| Formula | Space group | Functional | Mean atomic volume [A^3/atom] | measured |
|---|---|---|---|---|
| Pd2RhTe6 | No. 12 | r2SCAN+rVV10 | 26.8 | - |
| LiSbP2O7 | No. 4 | r2SCAN | 14.2 | - |
| Yb2Cu3(TeO3)4Cl4 | No. 2 | r2SCAN+U+rVV10 | 15.5 | - |
| C10H8N2O3S | No. 2 | r2SCAN+rVV10 | 9.4 | volume = 9.97 Å³/atom (293 K, diffraction) |
| SrSn5Te7 | No. 63 | r2SCAN+rVV10 | 32.5 | - |
| Ca3RhZn | No. 59 | r2SCAN | 26.5 | - |
| Ti3TaN | No. 12 | r2SCAN | 14.7 | - |
| Ba2InGa4Ge3 | No. 115 | r2SCAN | 23.9 | - |